crystal & space group & case & theory & remark & electron work function [eV] & experiment \\
\hline
(100)-oriented Ga3PAsSb surface & Imm2 & thickness t = 6.0 Å & DFT (LDA) & - & 4.92 & - \\
(10-10)-oriented Ba4HgCdSn2 surface & R-3m & thickness t = 5.2 Å & r2SCAN+rVV10 & - & 2.31 & - \\
(010)-oriented Ti2CoPtSi2 surface & P21/m & thickness t = 3.7 Å & DFT-PBE & - & 4.41 & - \\
InTe & Fm-3m & (110) surface, 13.1 Å film & revPBE+D3(BJ) & - & 4.17 & - \\
(001)-oriented TaW2 surface & Fmmm & thickness t = 13.5 Å & DFT (LDA) & - & 5.06 & - \\
(001)-oriented Ti surface & Fm-3m & thickness t = 6.2 Å & DFT-PBEsol & - & 4.07 & Ti (P63/mmc): work function = 4.33 eV (approximate) \\
(111)-oriented α′-Ag3In surface & - & thickness t = 4.9 Å & DFT-PBE & - & 4.19 & - \\
(111)-oriented simple cubic Ge surface & Pm-3m & thickness t = 4.6 Å & DFT-PBEsol & - & 3.72 & Ge (Fd-3m): work function = 4.8 eV (single crystal, (111) face, 300 K, cleaved surface, photoelectric) \\
(110)-oriented CoAgCu surface & I4mm & thickness t = 3.7 Å & DFT (LDA) & - & 5.07 & - \\
GeS & - & Sb substitutional on S in a sheet, 25% Sb doping & DFT-PBE & doubtful & 4.22 & - \\
1T-TaS2 & - & isolated sheet, 5 layers thick & DFT (LDA) & - & 5.39 & TaS2 (P-3m1): work function = 5.2 eV \\
(110)-oriented fluorite-type NiSi2 surface & - & thickness t = 9.6 Å & DFT (LDA) & - & 4.92 & NiSi2 (Fm-3m): work function = 5.03 eV \\